Computed values

With DFT-HSE06, we obtain for trigonal CPb₃ (P3m1) a mean atomic volume of 26.6 Å³/atom.
Calculations on tetragonal Nb₂Zr₂CN₃ (P4mm) with r2SCAN+rVV10 yield a mean atomic volume of 11.5 Å³/atom.
With rev-vdW-DF2, we obtain for AuSnSb2 (Cmmm) (at 2 GPa) a mean atomic volume of 26.4 Å³/atom.
With HISS, we obtain for La2Rh4NiPtB2 (I4/mmm) a mean atomic volume of 15.1 Å³/atom.
Calculations on tetragonal SnZnRb₂Te₄ (I4̄2m) with PBE0 yield a mean atomic volume of 36.3 Å³/atom.
Calculations on CsErS2 (R-3m) with DFT-PBEsol yield a mean atomic volume of 27.7 Å³/atom.
With PET-OMAD-S (machine-learned potential), we obtain for Ga2Al2N3As (Cmm2) a mean atomic volume of 13.4 Å³/atom.
With SCAN+rVV10, we obtain for hexagonal Rh₂Cr (P6₃/mmc) (under biaxial strain of +1% in the (112̄0) plane) a mean atomic volume of 12.9 Å³/atom.
Calculations on tetragonal Al₂Ni₃AuTi₂ (P4̄m2) with DFT (LDA) yield a mean atomic volume of 13.0 Å³/atom.
With DFT-HSE06, we obtain for monoclinic In₄N₃Sb (Pm) a mean atomic volume of 19.2 Å³/atom.
As measured, LuVO4 (I41/amd) has a volume of 12.80 Å³/atom (298 K, diffraction). With DFT-r2SCAN, we obtain for zircon-type LuVO4 (I41/amd) a mean atomic volume of 12.8 Å³/atom.
Measurements on Au2Ti (I4/mmm) find a volume of 16.74 Å³/atom (diffraction). With DFT-r2SCAN, we obtain for tetragonal Au₂Ti (P4/nmm) a mean atomic volume of 17.1 Å³/atom.
Calculations on monoclinic AlRhI₆ (C2) with SevenNet-0+D3(BJ) (machine-learned potential) yield a mean atomic volume of 32.9 Å³/atom.
Calculations on tetragonal CoRuZrSc (P4mm) (under biaxial strain of +1.2% in the (100) plane) with PET-OMat-S (machine-learned potential) yield a mean atomic volume of 16.7 Å³/atom.
With SCAN+rVV10, we obtain for rhombohedral H₃OBr (R3m) (remark: doubtful: it relaxed to a cell whose proportions differ from the given one's by over 8%) a mean atomic volume of 12.3 Å³/atom.
Calculations on InGaBSb3 (Imm2) with DFT (LDA) yield a mean atomic volume of 25.7 Å³/atom.
In experiments on CuLaO2 (R-3m), the volume is 18.10 Å³/atom (diffraction). Calculations on delafossite CuLaO₂ (R3̄m) with DFT-r2SCAN yield a mean atomic volume of 18.1 Å³/atom.
With DFT (LDA), we obtain for BaSnF6 (R-3m) a mean atomic volume of 14.2 Å³/atom.
With DFT-HSE06, we obtain for monoclinic SnCsH (P2₁/m) a mean atomic volume of 34.6 Å³/atom.
Calculations on HfZrPt2S6Se2 (Cm) with BEEF-vdW yield a mean atomic volume of 23.9 Å³/atom.
With PET-OMat-S (machine-learned potential), we obtain for triclinic Ba₂Au₂Na₂Te₃Se (P1) a mean atomic volume of 35.4 Å³/atom.
Experimentally, Ir3Mo (P63/mmc) has a volume of 14.29 Å³/atom (diffraction). With DFT-r2SCAN, we obtain for D019 Ir₃Mo a mean atomic volume of 14.4 Å³/atom.
With DFT-HSE06, we obtain for tetragonal Mg₂AuBaSi (I4mm) a mean atomic volume of 24.6 Å³/atom.
With r2SCAN+D3(BJ), we obtain for rhombohedral AlScY₂S₆ (R3) a mean atomic volume of 21.5 Å³/atom.
With DFT-HSE06, we obtain for cubic ZrYF₆ (Fm3̄m) (uniaxial [110] strain of +0.5%) a mean atomic volume of 19.7 Å³/atom.
With r2SCAN+rVV10, we obtain for trigonal Pt₂Hf₃SSe₉ (P3m1) (uniaxial [11̄00] strain of +0.5%) a mean atomic volume of 23.7 Å³/atom.
Calculations on tetragonal AlAgLaSi₂ (I4mm) with r2SCAN+D3(BJ)-ATM yield a mean atomic volume of 19.8 Å³/atom.
Calculations on tetragonal ZrTi₄N₄ (I4/m) with HSEsol yield a mean atomic volume of 10.7 Å³/atom.
Calculations on Cu3Zn (I4/mmm) with DFT-r2SCAN yield a mean atomic volume of 11.9 Å³/atom.
With DFT-r2SCAN, we obtain for orthorhombic SnHgPbZnS₄ (Pmm2) a mean atomic volume of 22.9 Å³/atom.
With DFT-PBEsol, we obtain for trigonal Zn₃HgSTe₃ (P3m1) a mean atomic volume of 27.2 Å³/atom.
With PET-OMAD-S (machine-learned potential), we obtain for orthorhombic AlGa₂N₃ (Imm2) (under biaxial strain of -1% in the (001) plane) a mean atomic volume of 11.0 Å³/atom.